DFT results

[optB88-vdW] CaAl2Si2-type BaCd2As2 (remark: doubtful: the gap is so narrow that the bands may be crossed or inverted): calculated smallest direct gap = 0.055 eV [observed: band gap = 0.73 eV (powder, photoluminescence)]
[HSE06@PBE] LuBi2O4Cl (P4/mmm): calculated smallest direct gap = 2.838 eV
[HSE06@PBE] B3P2Sb (I-4m2, no. 119): calculated smallest direct gap = 1.147 eV
[PBEsol] B2AlN3 (P3m1, no. 156): calculated smallest direct gap = 3.997 eV
[HSE06] cubic aluminum phosphide, (001) biaxial strain, ε = -4.5%: calculated smallest direct gap = 3.985 eV [observed: unstrained AlP (zincblende, F-43m): smallest direct gap = 3.58 eV (300 K)]
[GW (G0W0 from PBEsol)] 2H-silicon carbide, (11-20) biaxial strain, ε = +1.6%: calculated smallest direct gap = 4.957 eV [observed: unstrained SiC (3C, F-43m): smallest direct gap = 6.0 eV (298 K)]
[PBE0] beta-lithium antimonide: calculated smallest direct gap = 3.949 eV [observed: Li3Sb (Fm-3m): smallest direct gap = 3.1 eV (film, optical)]
[rev-vdW-DF2] α-aluminum fluoride (R-3c, no. 167), 5 GPa: calculated smallest direct gap = 8.389 eV [observed: AlF3 (R-3c) at ambient pressure: band gap = 11.0 eV (approximate value)]
[PBEsol] cubic magnesium germanide (remark: doubtful: the gap is so narrow that the bands may be crossed or inverted): calculated smallest direct gap = 1.037 eV [observed: smallest direct gap = 1.6 eV (fluorite, Γ15 to Γ1 transition, from optical spectra)]
[PBE0] ε-iron monosilicide, 12 GPa (remark: doubtful): calculated smallest direct gap = 1.849 eV [observed: FeSi (cubic FeSi (B20), P213) at ambient pressure: smallest direct gap = 0.07 eV (single crystal, 7 K, spectroscopic ellipsometry)]
[PBE0@PBE] NaNbS2 (P63/mmc, no. 194), in the NaNbSe2 lattice: calculated smallest direct gap = 2.163 eV
[HSE06@PBE] MgHgSe2 (R3m, no. 160): calculated smallest direct gap = 1.063 eV
[GW (G0W0 from PBE)] BN (F-43m), +1.5% biaxial strain in the (001) plane: calculated smallest direct gap = 10.68 eV [observed: BN (hexagonal (layered), P63/mmc): smallest direct gap = 6.42 eV (film, 300 K, photocurrent excitation spectroscopy)]
[LDA] cubic strontium fluoride (Fm-3m, no. 225), (001) biaxial strain, ε = -1.6%: calculated smallest direct gap = 7.010 eV
[revPBE] icosahedral boron arsenide (B6As): calculated smallest direct gap = 2.729 eV [observed: B6As (R-3m): smallest direct gap = 3.46 eV (film, room-temperature spectroscopic ellipsometry)]
[HSE06@PBE] smithsonite (zinc carbonate): calculated smallest direct gap = 6.863 eV
[PBE0@PBE] alpha-lithium oxide, 10 GPa: calculated smallest direct gap = 8.616 eV
[HSE06@PBE] GaAlO3 (R3m, no. 160), under biaxial strain of +1.5% in the (0001) plane, other dimensions fixed: calculated smallest direct gap = 3.434 eV [observed: GaAlO3 (alloy, R-3c): band gap = 6.45 eV (film, XPS energy-loss onset)]
[GLLB-SC] zinc-blende CdS (F-43m): calculated smallest direct gap = 2.356 eV [observed: band gap = 2.4 eV (sphalerite)]
[r²SCAN] CaC2-type strontium carbide, uniaxial strain ε = -1% along [110]: calculated smallest direct gap = 2.743 eV
[HSE06@PBE] CaC2-I (I4/mmm), at 15 GPa: calculated smallest direct gap = 3.249 eV
[GW (G0W0 from PBEsol)] ScGaAlN3 (P3m1, no. 156): calculated smallest direct gap = 3.370 eV
[PBE0] AlBPSb (P3m1), +2.4% uniaxial strain along [0001], other dimensions held: calculated smallest direct gap = 2.803 eV
[PBEsol] gallium arsenide (GaAs): calculated smallest direct gap = 0.412 eV [observed: band gap = 1.4 eV (300 K)]
[PBEsol] B3 beryllium sulfide: calculated smallest direct gap = 5.536 eV
[GW (G0W0 from PBE)] antifluorite lithium sulfide (Fm-3m, no. 225), 3 GPa: calculated smallest direct gap = 6.414 eV
[GLLB-SC] indium phosphide (InP), under biaxial strain of +1.5% in the (111) plane, other dimensions fixed: calculated smallest direct gap = 1.152 eV [observed: unstrained InP (zincblende, F-43m): band gap = 1.42 eV (direct)]
[GW (G0W0 from PBEsol)] InAlN2 (P3m1, no. 156): calculated smallest direct gap = 1.859 eV [observed: Al0.5In0.5N (alloy, wurtzite, P63mc): optical gap = 2.56 eV (film, sputtered on sapphire, degenerate n-type 10^20-10^21 cm-3, Burstein-Moss shifted)]
[HSE06] antifluorite potassium selenide (Fm-3m, no. 225), 1 GPa: calculated smallest direct gap = 3.311 eV
[GW (G0W0 from LDA)] berndtite (tin disulfide) (P-3m1, no. 164), under biaxial strain of -1.5% in the (0001) plane, other dimensions fixed: calculated smallest direct gap = 2.657 eV [observed: unstrained SnS2 (CdI2 type (C6), P-3m1): smallest direct gap = 2.88 eV (direct transition, optical absorption)]
[PBE0@PBE] rutile germanium dioxide, (100) biaxial strain, ε = +3%: calculated smallest direct gap = 3.583 eV [observed: unstrained GeO2 (rutile, P42/mnm): band gap = 4.68 eV]
[HSE06] CaMg2Bi2 (P-3m1, no. 164): calculated smallest direct gap = 1.090 eV